First-principles data

formula & symmetry & system & functional & remark & mean electron effective mass [electron masses] & experiment \\
\hline
antiferrodistortive SrTiO$_{3}$ & - & -1.2% biaxial strain parallel to (001) & GGA-PBE & doubtful & 0.65 & unstrained SrTiO3 (I4/mcm): electron mass 1.5 m_e (single crystal, quantum oscillations) \\
tetragonal SrSnBr$_{4}$ & P4/nmm & - & LDA & - & 0.53 & - \\